Computed values

PET-OMAD-S+D3(BJ) (machine-learned potential) gives ordered Ge0.25Si0.75O2 [Pmmm] (+1.6% biaxial strain in the (001) plane) a mean atomic volume of 8.4 Å³/atom.
DFT-LDA predicts that ordered WHfSe0.5S0.5Te3 [Pm] has a mean atomic volume of 24.7 Å³/atom.
DFT (PBE) gives AlGa2Sb3 [P3m1] a mean atomic volume of 30.0 Å³/atom.
DFT (PBE) gives O7Pb2Sb2 [Fd-3m] (+1% uniaxial strain along [110]) a mean atomic volume of 14.6 Å³/atom. Measurements on unstrained O7Pb2Sb2 (Fd-3m) find a volume of 12.78 Å³/atom (diffraction).
r2SCAN meta-GGA predicts that ordered In0.375Al0.625P [P3m1] has a mean atomic volume of 22.3 Å³/atom.
DFT (PBE) gives ZrWS2 [Pmm2] a mean atomic volume of 16.0 Å³/atom.
r²SCAN+D3(BJ)-ATM+SOC predicts that Li2ZrTeO6 [R3] (+0.8% biaxial strain in the (0001) plane) has a mean atomic volume of 10.7 Å³/atom. As measured, unstrained Li2ZrTeO6 (R3) has a volume of 10.69 Å³/atom (diffraction).
PET-OMat-S (machine-learned potential) gives ordered SnS1.75Se0.25 [R3m] (+2.4% uniaxial strain along [11-20]) a mean atomic volume of 25.0 Å³/atom.
DFT (PBEsol) predicts that Ag2AlCu [Cm] (Cm order with 50% unlike pairs) has a mean atomic volume of 14.9 Å³/atom.
LAK gives LaNbO4 [P-4m2] a mean atomic volume of 13.2 Å³/atom. In the lab, LaNbO4 (C2/c) shows a volume of 13.95 Å³/atom (diffraction).
revPBE predicts that tantalum monocarbide [P63/mmc] has a mean atomic volume of 13.3 Å³/atom. Experimentally, TaC (Fm-3m) has a volume of 11.04 Å³/atom (diffraction).
EAM (force field) gives molybdenum a mean atomic volume of 15.6 Å³/atom. Measurements on Mo (Im-3m) find a volume of 15.58 Å³/atom (diffraction).
RPBE gives Ga4As3Bi [Pmm2] a mean atomic volume of 27.4 Å³/atom.
PET-MAD-S 1.6 (machine-learned potential) predicts that F6LaSc [P-3m1] has a mean atomic volume of 14.9 Å³/atom.
r2SCAN meta-GGA gives rock salt potassium bromide [Fm-3m] (at 4 GPa) a mean atomic volume of 30.6 Å³/atom. In experiments on KBr (Fm-3m) at ambient pressure, the volume is 35.69 Å³/atom (diffraction).
DFT (PBEsol) gives rock salt indium(III) nitride a mean atomic volume of 12.5 Å³/atom. Experiment gives InN (P63mc) a volume of 15.39 Å³/atom (diffraction).